- CuY (Pm-3m, no. 221): GGA-PBE K0 70 GPa; vs measured: bulk modulus = 70.1 GPa (single crystal, from measured single-crystal elastic constants)
- zinc-blende BeS (F-43m, no. 216), uniaxially strained by +0.5% along [110]: GGA-PBEsol K0 97 GPa; vs measured: unstrained BeS (F-43m): bulk modulus = 105 GPa
- zinc-blende AlAs (F-43m), +1.5% uniaxial strain along [001]: GFN1-xTB (tight binding) volume per atom 21.8 Å³/atom; vs measured: unstrained AlAs (F-43m): volume = 22.67 Å³/atom (diffraction)
- w-AlN, (0001) biaxial strain, ε = -2%: HSE06 calculated min. direct gap 5.863 eV; vs measured: unstrained AlN (2H, P63mc): band gap = 6.2 eV (direct)
- delafossite CuO₂Sc (R-3m, no. 166): GGA-PBEsol electron effective mass 0.64 m_0
- CdPt₃ (Pm-3m, no. 221): PET-OMat-S (machine-learned potential) volume per atom 16.5 Å³/atom
- MgAgAs-type LuNiSb: HSE06 calculated min. direct gap 1.581 eV
- fcc Au: LDA (VWN)+SOC DOS near EF (about ±0.2 eV) 0.295 states/eV per atom, average vF 12.83 10⁵ m/s
- alpha-Ti, (0001) biaxial strain, ε = -2.4%: GGA-PBEsol lowest optical phonon frequency at Γ (imaginary shown as negative) 118.4 cm^-1, phonon-limited basal-plane resistivity at 300 K 49.02 micro-ohm cm, phonon-limited resistivity along the c axis at 300 K 40.79 micro-ohm cm, electron-phonon coupling strength λ 0.533, electron mean free path (EMFP) at 300 K 2.885 nm; vs measured: unstrained Ti (P63/mmc): resistivity = 45.35 μΩ cm (single crystal, in the basal plane, 273 K), resistivity = 48 μΩ cm (single crystal, along c, 273 K), electron–phonon coupling constant = 0.38 (by McMillan's formula, from Tc and Debye temperature, mu* = 0.13)
- rock-salt CaSe (Fm-3m, no. 225), at 3 gigapascals: WC+SOC electron effective mass 0.35 m_0
- C₅Si₃ (P-43m, no. 215): GGA-PBEsol aggregate compressional wave velocity VP 12.85 km s⁻¹, transverse acoustic velocity vT in polycrystalline form 8.172 km s⁻¹, Debye temperature from elastic constants 1280 K
- InGa2AlAs4 (P-4m2): LDA calculated band gap Eg 0.43 eV
- L10 CuNi (P4/mmm, no. 123): r²SCAN (remark: doubtful) DOS near EF (about ±0.2 eV) 1.043 states/eV per atom
- Ta (Im-3m, no. 229), at 8 gigapascals: GGA-PBE volume per atom 17.6 Å³/atom; vs measured: Ta (Im-3m) at ambient pressure: volume = 18.01 Å³/atom (diffraction)
- Ag₃Ti (I4/mmm, no. 139): GGA-PBEsol mass density 9.380 g cm⁻³, average nearest-neighbour interatomic distance 2.817 angstrom, cell parameter a 4.159 angstrom, lattice constant c 7.604 angstrom, mean distance between the silver site and the 12 closest atoms 2.859 angstrom
- C₂HfSi (R3m, no. 160), (0001) biaxial strain, ε = -1.2%: r²SCAN volume per atom 12.9 Å³/atom